DFT results

According to PBEsol, La5NiTe2 (Pbam) has a D(E) averaged from about 0.4 eV below to about 0.4 eV above EF of 1.189 states/eV per atom.

At the r²SCAN+D3(BJ)-ATM level, a Mg atom occupying an Ag lattice site (Mg_{Ag}) in AgF (P63/mmc, hexagonal) (1 of 18 replaced) shows a computed largest energy gap near the Fermi level of 0.303 eV and a computed gap between the highest occupied and lowest unoccupied levels of 0.000 eV. Experiment gives undoped AgF (Fm-3m) a band gap of 2.8 eV (4.8 K).

At the r²SCAN level, a neutral Si vacancy in Ge7Si (Pm) (32-atom cell, Si-rich) shows a formation enthalpy of 2.81 eV.

According to PBEsol, a Si atom occupying a P lattice site (Si_{P}) in AgZnPS4 (I-4, tetragonal) (1 of 5 replaced) has a ΔE_sub of -0.42 eV.

According to HSE06, a Pt atom occupying a Ge lattice site (Pt_{Ge}) (site 2 of 3) in IrGe4 (P3121, trigonal) (1 of 24 replaced) has a ΔE_sub of -0.05 eV.

According to PET-MAD-S 1.6 (machine-learned potential), Y2VAsO8 (I-4) has a bulk elastic modulus of 152 GPa.

According to r²SCAN, a (0001) film of VSn2 (roughly 7 Å in thickness, outermost Sn sites occupied by Pb) (remark: doubtful) has a D(E) averaged from about 0.2 eV below to about 0.2 eV above EF of 0.533 states/eV per atom and a spin polarisation of the electronic states near the Fermi level of -20.34 %.

At the rev-vdW-DF2 level, a sheet of TiOCl (Pmmn, orthorhombic) (1 ML) shows a cleavage energy of 0.23 J m-2.

According to HSE06, the scheelite CaWO4 (101) surface (9.5 Å thick film) has an E_vac − E_VBM of 7.12 eV.

At the PBEsol level, a P atom occupying an O lattice site (P_{O}) in SrZnO2 (P3121, trigonal) (1 of 18 replaced) shows a net spin magnetic moment per cell of 1 Bohr magnetons.

According to HSE06, a Co atom occupying an Ag lattice site (Co_{Ag}) in AgCu2PS4 (Pmn21, orthorhombic) (1 of 4 replaced) (remark: doubtful: it includes the strain energy of another functional's geometry) has a ΔE_sub of -0.30 eV.

At the r²SCAN+rVV10 level, Fe6In2SnPb3 (Imm2, orthorhombic) (remark: not the ground state) shows a D(E) averaged from about 0.4 eV below to about 0.4 eV above EF of 0.552 states/eV per atom, a spin polarisation of the electronic states near the Fermi level of -28.37 % and a largest local magnetic moment (spin contribution) of 2.741 Bohr magnetons.

According to r²SCAN+rVV10, Y3CuGa2Al3 (P-62m, hexagonal) has a V/N of 19.6 Å³/atom.

At the MACE-MPA-0 (machine-learned potential) level, a Cu atom occupying a Ni lattice site (Cu_{Ni}) in TaNi3 (Pm-3n, cubic) (1 of 24 replaced) shows a ΔE_sub of 0.47 eV.

At the HSE06 level, Cs2KMoBr4Cl2 (I4/mmm, tetragonal) shows a V/N of 36.2 Å³/atom.

According to r²SCAN, an As atom occupying a Sn lattice site (As_{Sn}) in columbite-type SnO2 (1 of 8 replaced) has a unit-cell edge length a of 4.711 Å, a b lattice parameter of 5.726 Å, a cell parameter along the c axis of 5.220 Å, a mean dopant–neighbour distance over the 6 closest atoms of 1.964 Å and a volumetric strain based on volume per atom of -1.081 %.

At the r²SCAN level, SmScSi (I4/mmm, tetragonal) (remark: doubtful: it includes the strain energy of another functional's geometry) shows an enthalpy of formation of -0.64 eV atom⁻¹.

At the HSE06 level, a neutral Sb self-interstitial (Sb_{i}) in Ga4BAs3Sb2 (Cm, monoclinic) (30-atom supercell) shows a computed gap between the highest occupied and lowest unoccupied levels of 0.000 eV.

According to LDA, the CoNi3 (100) surface (Imm2, orthorhombic) (4.9 Å thick film) (remark: doubtful: it includes the strain energy of another functional's geometry) has an E_surf of 3.49 J m-2.

At the HSE06 level, the V5W4Ru (110) surface (P4/mmm, tetragonal) (8.6 Å thick film) (remark: doubtful: it includes the strain energy of another functional's geometry) shows an E_surf of 3.32 J m-2.

At the HSE06 level, Cs2GeSe3 (C2/m, monoclinic) shows a computed largest energy gap near the Fermi level of 2.689 eV and a computed gap between the highest occupied and lowest unoccupied levels of 2.689 eV.

According to PBEsol, the tetragonal BaO2 (100) surface (I4/mmm, tetragonal) (15.1 Å thick film) has an E_vac − E_CBM of 1.78 eV.

According to PBEsol, Cs2NaMnH6 (P-3m1, trigonal) has a largest local magnetic moment (spin contribution) of 1.690 Bohr magnetons.

According to PBEsol, neutral antisite Nb on the Ta sublattice (Nb_{Ta}) in Ti2TaNbC4 (Pmmm, orthorhombic) (32-atom host supercell, chemical potentials taken from the elemental phases) has a formation enthalpy of 0.24 eV.